antiperovskite Sc3AlC
functional: r²SCAN
second-order elastic constant C11: 234 GPa
second-order elastic constant C12: 42.1 GPa
second-order elastic constant C44: 86.9 GPa

Sr2RuGa6 in P-3m1
functional: r²SCAN
Im ε_inter at ħω = 0.5 eV: 100
Im ε_inter at ħω = 0.75 eV: 59
Im ε_inter at ħω = 1 eV: 54
Im ε_inter at ħω = 1.25 eV: 49
Im ε_inter at ħω = 1.5 eV: 35
Im ε_inter at ħω = 2 eV: 19

Cu4Zn3Al2 in P-3m1
functional: r²SCAN
second-order elastic constant C11: 252 GPa
second-order elastic constant C12: 93.3 GPa
second-order elastic constant C13: 54.4 GPa
second-order elastic constant C33: 277 GPa
second-order elastic constant C44: 45.6 GPa
second-order elastic constant C14: -46.8 GPa

PdSn in P6_3/mmc
functional: r²SCAN
Im ε_inter at ħω = 3 eV: 8.8
Im ε_inter at ħω = 5 eV: 6.3

CsNa4Ag3F12 in Im-3
functional: r²SCAN
volume per atom: 14.5 Å³ per atom

Zr2CuAs in P21/m
functional: r²SCAN
g(EF): 0.66 per eV per atom

ordered Ba0.5Sr0.5CuSF in P4mm
functional: r2SCAN shifted to the HSE06 gap
long-wavelength refractive index: 2.22
high-frequency dielectric constant: 4.91
index of refraction at 589 nm: 2.33
optical birefringence (λ → ∞): 0.123
birefringence (λ = 589 nm): 0.169
reciprocal dispersive power: 13

Cu9O2(PO4)4(OH)2 in P-1
functional: r²SCAN
effective mass of electrons at an angle of 12° to the normal of the ab plane: 12 m0
me* at 16° from [1−10]: 17 m0
me* at 7° from [110]: 19 m0

Tl3MgHg2F9 in P-3m1
functional: r²SCAN
mean net atomic charge of Tl from Bader analysis: 0.89 e
mean net atomic charge of Mg from Bader analysis: 1.79 e
mean net atomic charge of Hg from Bader analysis: 1.32 e
mean net atomic charge of F from Bader analysis: -0.79 e

VFeRuPt in Pmmm
functional: r²SCAN
volume per atom: 13.7 Å³ per atom

RhPt9Ga2 in P4/mmm
functional: r²SCAN
formation energy: -0.29 eV per atom

PrNHCl in P63mc
functional: HSE06
remark: 4f levels left out
computed Eg (direct): 4.95 eV

TlNiPu2S4 in Cmcm
functional: r²SCAN
EFG Vzz (Tl): 3.76 ×10²¹ V/m²
electric field gradient asymmetry η at the thallium nucleus: 0.38

C20H22Ag2F12O4S4 in P-1
functional: r2SCAN+rVV10
second-order elastic constant C44: 7.8 GPa
second-order elastic constant C55: 6.3 GPa
second-order elastic constant C66: 5.3 GPa
second-order elastic constant C14: -2.1 GPa
second-order elastic constant C15: -0.3 GPa
second-order elastic constant C16: -0.2 GPa

Tl2TiGe3O9 in P6_3/m
functional: r²SCAN
E_above_hull: 2 meV per atom
E_coh: 5.00 eV per atom
ρ: 6.20 g/cm3
ΔHf (incl. SOC): -1.907 eV per atom

ordered CaRuGe0.5Si0.5 in P4mm
functional: r²SCAN
interband ε2 averaged over 800–2500 nm: 21

SrMnFeAs2 in I-4m2
functional: r²SCAN
slope of ln(magnetic moment) vs. ln(volume): 0.47
hydrostatic bulk modulus: 55.9 GPa

Tl2ZrCl5F in I4mm
functional: HSE06
computed Eg (direct): 4.50 eV
computed band gap with SOC: 4.30 eV
computed spin-orbit-corrected direct band-gap energy: 4.50 eV

Ni2SiP in P2_1/c
functional: r²SCAN
optical absorption per unit volume of a small spherical particle in water between 400 and 700 nm: 17 μm²/μm³
optical absorption per unit volume of a small spherical particle in water between 700 and 1350 nm: 7.3 μm²/μm³

blödite-type Na2Cd(SO4)2·4H2O
functional: r²SCAN
electron effective mass for density of states calculations: 0.58 m0
NC (300 K): 1.1e+19 cm^-3
energy separation between the two lowest conduction bands: 0.93 eV
mh: 17 m0
density of states effective mass of holes: 18 m0
valence-band effective DOS at 300 K: 1.9e+21 cm^-3

Li4CuTaO6 in C2
functional: r²SCAN
dNN(Cu–O): 1.99 Å
dNN(Ta–O): 1.99 Å
dNN(Li–O): 2.04 Å

Cs2ScTe3 in Cmcm
functional: HSE06
computed band gap with SOC: 0.00 eV

ScNi3Ga2 in P6/mmm
functional: r²SCAN
Im ε_inter at ħω = 0.5 eV: 55
Im ε_inter at ħω = 0.75 eV: 51
Im ε_inter at ħω = 1 eV: 26
Im ε_inter at ħω = 1.25 eV: 22
Im ε_inter at ħω = 1.5 eV: 21
Im ε_inter at ħω = 2 eV: 12

Zr4C2P in Cmcm
functional: r²SCAN
dNN(Zr–C): 2.27 Å
dNN(Zr–P): 2.58 Å

LaPd7Zn5 in Imm2
functional: r²SCAN
mean net atomic charge of La from Bader analysis: 1.61 e
mean net atomic charge of Pd from Bader analysis: -0.44 e
mean net atomic charge of Zn from Bader analysis: 0.29 e

low-temperature orthorhombic La2NiO4
functional: GW (G0W0@r2SCAN)
computed bandgap energy: 3.01 eV
measured: optical gap 4.0 eV (for charge-transfer excitations, at an unstated temperature)

Na2NpPuCl8 in P2/m
functional: r2SCAN+rVV10
computed bandgap energy: 0.67 eV

Ba2Nb3WO12 in R-3m
functional: r2SCAN+U
energy offset ΔE to the next same-spin valence band: 2.10 eV

Sr2CuAu3Zn4 in P-4m2
functional: r²SCAN
optical absorption per unit volume of a small spherical particle in water between 400 and 700 nm: 21 μm²/μm³
optical absorption per unit volume of a small spherical particle in water between 700 and 1350 nm: 4.0 μm²/μm³

Cd2ZnAsI3 in Pm
functional: r2SCAN+rVV10 shifted to the HSE06 gap
refractive index na at 589 nm: 2.51
nc(589 nm): 2.55
refractive index along the b axis at 589 nm: 2.62

Ti4MnCo in P4/mmm
functional: r²SCAN
PDOS(EF) of titanium 3d orbitals per eV per atom of Ti: 0.92
PDOS(EF) of manganese 3d orbitals per eV per atom of Mn: 0.62
PDOS(EF) of cobalt 3d orbitals per eV per atom of Co: 0.32

RhAl6Si2 in P-62m
functional: r²SCAN
second-order elastic constant C11: 220 GPa
second-order elastic constant C12: 75.5 GPa
second-order elastic constant C13: 49.4 GPa
second-order elastic constant C33: 184 GPa
second-order elastic constant C44: 61.4 GPa